When Cu2HgGeSe2S2 in C2 is calculated with r2SCAN, the volume is 21.5 Å³ per atom.
We ran r2SCAN on TcRu in P-6m2 and found that its bulk modulus is 334 GPa.
When the (1 1 0) surface of MnFe5 in P4/mmm is calculated with r2SCAN, the surface energy is 2.27 J/m².
When Nb3Fe3Be2B in P-62m is calculated with r2SCAN, the magnetic moment is 0.00 μB per atom.
When HfRhZn in Pnma is calculated with r2SCAN, the shear modulus is 50 GPa and the Young's modulus is 137 GPa.
When Mn12Ge5 in I4/m is calculated with r2SCAN, the volume is 15.7 Å³ per atom.
We ran the RPA on formation and cohesion (on r²SCAN's orbitals) on orthorhombic lanthanum indate in Pnma (remark: from fcc In) and found that its formation energy by the RPA is -2.78 eV per atom.
We ran r2SCAN on BaSrO2 in R-3m and found that its shear modulus is 46 GPa and its Young's modulus is 117 GPa.
When the (0 1 0) surface of Bi2InSe4I in Cmcm is calculated with r²SCAN+rVV10, the surface energy is 0.34 J/m².
When YAG (YAG) is calculated with G₀W₀@r²SCAN, the least direct gap by G0W0 from r2SCAN is 7.42 eV and the excess of the least direct gap over the band gap by G0W0 from r2SCAN is 0.00 eV. In experiments on it, the band gap is 6.5 eV.
When ordered Mg0.25Zn0.75S in I-42m is calculated with HSEsol, the calculated least direct gap is 3.54 eV, the density is 3.61 g/cm³ and the energy above competing phases is 24 meV/atom. In the lab, Mg0.25Zn0.75S (alloy, P63mc) shows a band gap of 3.95 eV (film, 300 K, optical transmission).
When Co13Ni3 in Amm2 is calculated with r2SCAN, the bulk modulus is 225 GPa.